DFT results

According to r2SCANh, stannite-type copper cadmium tin selenide has a lattice parameter along the a axis of 5.850 angstrom and a cell parameter along the c axis of 11.439 angstrom. When it is measured, a = 5.832 Å (tetragonal).
At the GGA-PBEsol level, rock-salt caesium hydride in Fm-3m shows a volume per atom of 30 Å³/atom. In the lab, CsH (Fm-3m) shows a volume of 32.40 Å³/atom (diffraction).